Formula & Symmetry & System & Theory & Calculated direct gap E_g,dir [eV] & lab value \\
\hline
BMg₃N₃ & P4/mmm & uniaxial [110] strain of +2.4% & HSE06 & 1.329 & - \\
ordered Hg₀.₂Zn₀.₈Te & I4̄m2 & shear strain of +3.6% between the [100] and [001] directions & DD-r2SCANH & 1.466 & - \\
Al₂InN₃ & P3m1 & uniaxial [0001] strain of +1.5% & DD-RSH-CAM & 2.484 & - \\
Cu2O & Pn-3m & +2.25% uniaxial strain along [111] & HSE06 & 2.019 & unstrained Cu2O (Pn-3m): band gap = 2.17 eV (0 K, direct) \\
AlGa₄In₂P₇ & Imm2 & uniaxial [100] strain of +1% & HISS & 2.245 & - \\
Al₂As₄Ba₂Ca & C2/m & - & HSE06 & 0.948 & - \\
BrClO₂Sr₂Zn & I4mm & - & DD-PBE0 & 5.897 & - \\
In3AlAs4 & Pm & - & HSE06 & 0.870 & - \\
SiBr4 & I-42m & at 1 GPa & GW (G0W0@PBEsol) & 6.894 & - \\
CuS₂Sc & P3m1 & - & HSE06 & 2.728 & smallest direct gap = 2.3 eV (optical absorption) \\
BaO₄Pb₃ & I4mm & uniaxial [100] strain of +1.5% & MN15 & 4.433 & - \\
Cl₂H₅N & Imm2 & - & r2SCAN+D4 & 6.104 & - \\